First-principles data

CrB-type vanadium monoboride; r2SCAN meta-GGA; formation energy from the elements -0.91 eV atom⁻¹; vs measured: formation enthalpy = -138.49 kJ/mol (298 K)
thenardite-type cadmium orthosilicate; DFT-LDA (remark: doubtful: it includes the strain energy of another functional's geometry); formation energy from the elements -2.13 eV atom⁻¹
orthorhombic ordered CdS0.4Se0.4Te0.2 [Imm2]; PET-MAD-S 1.6 (machine-learned potential); formation energy from the elements -0.74 eV atom⁻¹
tetragonal zirconium silicate (ZrSiO4) [I-4m2]; DFT (PBEsol); formation energy from the elements -2.94 eV atom⁻¹; vs measured: ZrSiO4 (I41/amd): formation enthalpy = -2034 kJ/mol